Q: What does Boltzmann equation in the hybrid HSE06 give for the magnesium scandium aluminum oxide MgScAlO$_{4}$ in R3m (temperature: 300)?
A: The average κ$_{L}$ at 300 K (HSE06, BTE) is 24.56 W/mK, the smallest principal value of the HSE06 BTE lattice thermal conductivity tensor at 300 K is 19.43 W/mK, the κ$_{L}$ anisotropy (max/min) at 300 K from the HSE06 phonon BTE is 1.40, the average fractional linewidth Γ/ω at T = 300 K from the HSE06 phonon BTE is 1.34 % and the coherence (tunnelling) conductivity normalised to total κ$_{L}$ at 300 K (HSE06 + BTE) is 1.39 %.
Measurements on MgScAlO4 (R-3m) find a thermal conductivity of 6.2 W/(m K) (295 K, dc heated bar).